First-principles data

## trigonal GePb (P3m1, No. 156)
PBEsol results
mean atomic volume: 31.5 Å^3/atom

## YBiO2I2 (P4mm)
HSE06+D3(BJ) results
calculated direct band gap: 3.189 eV

## SrSi2-type barium silicide, (111) in-plane biaxial strain of +2%, no out-of-plane cell relaxation
SG4 results
lowest Γ-point phonon frequency excluding acoustic modes (imaginary reported as negative): 53.21 1/cm

## Ba2SrCaCu (P4/mmm)
HSE06 results
DOS within ~0.2 eV of EF: 0.907 states/eV per atom

## cubic SnTi3 (Pm-3m, No. 221), -0.5% uniaxial deformation along [111]
PET-MAD-S 1.6 (machine-learned potential) results
elastic strain energy: 0.270 meV per atom
uniaxial tensile stress (negative in compression): -0.888 GPa

## monoclinic Cd2Cs2SSe2 (C2/m, No. 12), under biaxial strain of +1% in the (100) plane
HSE06 results
remark: without LO-TO splitting
top zone-centre optical mode: 327 1/cm

## tetragonal GaVZn2 (P4/mmm, No. 123)
vdW-DF2 results
θD from elastic constants: 378.3 K

## rhombohedral InSe3Y (R3c, No. 161)
PBEsol results
remark: doubtful
static dielectric constant: 22.4

## tetragonal FeV4 (I4/m, No. 87), under 6 GPa
MACE-MPA-0 (machine-learned potential) results
remark: without LO-TO splitting
top zone-centre optical mode: 293 1/cm

## orthorhombic Li3O4Rh (Cmmm, No. 65)
PET-OMat-S (machine-learned potential) results
mean atomic volume: 9.0 Å^3/atom

## orthorhombic Hf2SnTa (Cmcm, No. 63)
MACE-MPA-0 (machine-learned potential) results
B0: 141 GPa

## orthorhombic BaGa2Te4 (Cccm, No. 66)
r2SCAN results
calculated direct band gap: 0.996 eV

## hexagonal Ni3Sb (P63/mmc, No. 194)
PET-OMat-S (machine-learned potential) results
mean atomic volume: 12.9 Å^3/atom
lab value: Ni3Sb (Pmmn): volume 13.02 Å³/atom (diffraction)

## Ba3Sr3AsP2Br3 (Cm)
r2SCAN+D3(BJ)-ATM results
formation enthalpy: -1.93 eV atom⁻¹

## trigonal Pd2Pt3 (P-3m1, No. 164)
EAM (force field) results
lowest Γ-point phonon frequency excluding acoustic modes (imaginary reported as negative): 41.16 1/cm

## orthorhombic AsCs2NO6 (Pmm2, No. 25)
PBEsol results
mean high-frequency relative permittivity: 2.720
orientationally averaged refractive index in the long-wavelength limit: 1.649

## orthorhombic BiLaO6Sc2 (Imm2, No. 44)
PBEsol results
mean atomic volume: 13.0 Å^3/atom

## Nowotny–Juza lithium zinc arsenide, under 3 GPa
PBEsol results
remark: doubtful
mean high-frequency relative permittivity: 11.86
orientationally averaged refractive index in the long-wavelength limit: 3.444

## BeMg2Zn2Te5 (R3m), +1.2% uniaxial strain along [1-100]
PBEsol results
lattice parameter c: 53.56 Å
density: 4.751 g/cm³
mean NN distance: 2.612 Å
smallest first-neighbour distance of tellurium: 2.422 Å
first-shell Te bond distance (max.): 2.784 Å
strain averaged over the two transverse directions: -0.340 %

## trigonal CaSr2Te3 (P-3m1, No. 164)
PBEsol results
reciprocal of the direction-averaged inverse hole effective mass: 0.318 m_0
VRH shear modulus G: 22.91 GPa
VRH-averaged elastic modulus E: 57.05 GPa
elastic stiffness coefficient c11: 65.83 GPa
elastic stiffness coefficient c12: 19.25 GPa

## cubic BaCaO6RaSe (F-43m, No. 216)
PET-MAD-S 1.6 (machine-learned potential) results
B0: 118 GPa

## monoclinic AgGa3Pd2Sr3Zn3 (Cm, No. 8)
vdW-DF2 results
DOS within ~0.4 eV of EF: 0.553 states/eV per atom

## orthorhombic C4Hf3Mo (Cmmm, No. 65)
MACE-MPA-0 (machine-learned potential) results
B0: 305 GPa

## orthorhombic Au2CuNiSn2 (Immm, No. 71), under 8 GPa
MVS results
calculated band-gap energy: 0.00 eV

## rhombohedral Co4Ga3Mn (R-3m, No. 166), under biaxial strain of -3.6% in the (0001) plane
PBEsol results
lowest Γ-point phonon frequency excluding acoustic modes (imaginary reported as negative): 150.9 1/cm

## Cu4Ni2Sn3Sb3 (R32)
WC results
mean atomic volume: 18.1 Å^3/atom

## orthorhombic CuTi5 (Cmmm, No. 65), at the lattice parameters of V5Cu
r2SCAN results
mean NN distance: 2.531 Å
Ti-site bond distance averaged over the first neighbor shell: 2.693 Å

## triclinic Ga (elemental gallium) (P-1, No. 2)
AM05 results
DOS within ~0.4 eV of EF: 0.366 states/eV per atom

## tetragonal KLiSTe4 (I-4, No. 82)
MS-B86bl results
average electron effective mass: 0.76 m_0

## orthorhombic AgIn4Zn3Zr4 (Imm2, No. 44)
PET-MAD-S 1.6 (machine-learned potential) results
highest Γ-point phonon frequency of the simulation cell: 212.6 1/cm

## Cd7S4Te3 (Imm2)
HSE06 results
highest Γ-point phonon frequency of the simulation cell: 280.5 1/cm

## RuAuZnSn (F-43m)
HSE06 results
formation enthalpy: 0.06 eV atom⁻¹